DFT results

crystal, symmetry, case, method, theoretical E_g [eV], lab value
NaLiTaNbO6, "R3, No. 146", -, DFT (PBEsol), 3.11, -
ordered W0.75Mo0.25Se2, "Imm2, No. 44", -, PBE+D3(BJ), 0.82, -
KRbCd2F6, "Fm-3m, No. 225", -, rSCAN, 3.79, -
WSe2, -, two-dimensional structure, LAK, 1.63, -
SrCaTi2O6, "I-42m, No. 121", +1.6% biaxial strain parallel to (001), PBE0, 4.30, -
HgAlO2, R-3m, at 4 GPa, rVV10, 0.00, -
CaLa2TiO6, "R-3, No. 148", -, HSE06 hybrid DFT, 4.90, -
LiSbO3, "R-3, No. 148", -1.5% biaxial strain parallel to (11-20), SCAN, 3.73, -
ordered Sn0.4Si0.6C, "P3m1, No. 156", -, optB88-vdW, 1.26, -
La2ScLuO6, "Pm, No. 6", uniaxial strain ε = +1% along [001], HSE06 hybrid DFT, 5.24, -
Y2TaNbO8, "P2, No. 3", P = 12 GPa, GW (G0W0@PBE), 5.37, -
CaZnC2O6, "R-3, No. 148", -, GW (G0W0@PBE), 6.86, -
MnPdAs, "P-62m, No. 189", -, LAK, 0.00, -
TiSiC2, "P63mc, No. 186", +2% biaxial strain parallel to (0001), HSE06 hybrid DFT, 1.88, -
rock-salt InTe, -, -, PW91, 0.00, "InTe (tetragonal TlSe-type, I4/mcm): band gap 0.4 eV (77 K, scanning tunnelling spectroscopy)"
Mg2GeSiN4, "Pc, No. 7", uniaxial strain ε = +2% along [100], HSE06@PBE, 4.90, -